At the DFT-PBEsol level, monoclinic ordered Cs0.2K0.8H (C2/m) shows an elastic Debye temperature of 249.6 K.
At the DFT-r2SCAN level, zinc-blende InP (remark: without LO-TO splitting) shows a highest zone-center phonon frequency of 296 cm⁻¹. As measured, it has a highest zone-centre phonon of 306.9 cm⁻¹ (zinc blende (B3), confocal micro-Raman).
At the DFT-PBEsol level, orthorhombic Ga3AlP2Sb2 (Cmm2) (+4.5% uniaxial strain along [001]) shows a volume of 25 Å³ per atom.
At the HSE12s+SOC level, HfRu2Si2 (I4/mmm) shows a theoretical band gap of 0.0 eV.